Simulation summary

Q: What does AM05 give for PbSnMgAs$_2$ (space group Cm)?
A: The D(E) averaged from about 0.4 eV below to about 0.4 eV above E$_F$ is 0.275 states/eV per atom.

Task: estimate the r2SCAN result for TiAgKF$_6$ (space group P312).
Answer: volume 17.2 Å^3/atom

Q: What does HSE06 give for Cd$_4$BeSe$_3$Te$_2$ (space group Imm2) (remark: without LO-TO splitting)?
A: The ω$_{max}$(Γ) is 444 cm^-1.

Q: What does PET-OMat-S (machine-learned potential) give for NbTiHf$_2$Ge$_2$ (space group P$\bar{4}$m2)?
A: The elastic stiffness constant C$_{44}$ is 78.20 GPa and the Poisson's ratio (Voigt–Reuss–Hill average) is 0.314.

Task: estimate the r2SCAN result for Tl3H2F (space group Immm) (at 1.5 GPa).
Answer: length of lattice vector a 3.754 Å, density 9.127 g/cm3, mean nearest-neighbour distance 2.629 Å and ⟨d$_{NN}$⟩ (Tl site, 6-fold coordination) 2.681 Å

Task: estimate the AM05 result for TiYLa$_2$ (space group Pmmm).
Answer: heat of formation 0.21 eV/atom

Task: estimate the r2SCAN result for PtB$_2$O$_4$ (space group C2/c).
Answer: volume 9.0 Å^3/atom

Q: What does PBEsol give for Na2HgBr2Cl2 (space group Cmmm)?
A: The one-third of the trace of the high-frequency dielectric tensor is 3.461 and the orientationally averaged refractive index in the long-wavelength limit is 1.860.

Task: estimate the PBEsol result for half-Heusler RhHfAs (space group F$\bar{4}$3m).
Answer: heat of formation -0.98 eV/atom

Task: estimate the PBEsol result for beryllia (space group I4/m).
Answer: calculated energy band gap 6.48 eV
Experimentally, BeO (P63mc) has a band gap of 10.5 eV.

Task: estimate the rigid-ion Morse (force field) result for Sn$_3$Zr$_5$O$_{16}$ (space group P1) (remark: doubtful: the cell isn't fully relaxed).
Answer: volume 11.2 Å^3/atom

Task: estimate the SevenNet-l3i5 (machine-learned potential) result for stannic oxide (space group Pnma).
Answer: volume 12.2 Å^3/atom
Measurements on SnO2 (P42/mnm) find a volume of 11.97 Å³/atom (diffraction).

Q: What does TASK give for MgSr$_2$S$_3$ (space group P$\bar{3}$m1)?
A: The hole conductivity effective mass (directional harmonic mean) is 0.649 m_0.

Q: What does rVV10 give for SnGe$_3$Se$_3$Te (space group Pm) ((001)-plane biaxial strain: -1.6%)?
A: The calculated energy band gap is 0.39 eV.

Q: What does r2SCAN give for GaSnAgF$_6$ (space group P312) (under 15 GPa)?
A: The frequency of the lowest Γ-point optical mode (negative values denote imaginary frequencies) is -143.1 cm^-1, the one-third of the trace of the high-frequency dielectric tensor is 3.372 and the orientationally averaged refractive index in the long-wavelength limit is 1.836.

Task: estimate the HSE06 result for PtTa$_5$ (space group P2/m).
Answer: D(E) averaged from about 0.4 eV below to about 0.4 eV above E$_F$ 0.649 states/eV per atom